Crystal & Space group & System & Method & Remark & Top optical phonon [cm⁻¹] & observed \\
\hline
B20 NiSi & - & -2% (001) biaxial strain & HSE06 hybrid DFT & without LO-TO splitting & 393 & NiSi (Pnma): highest zone-centre phonon 398 cm⁻¹ (film, Raman scattering at room temperature) \\
AgIn$_{2}$ & Fm$\bar{3}$m & constrained to the CuIn$_{2}$ lattice & r2SCAN meta-GGA & without LO-TO splitting & 178 & - \\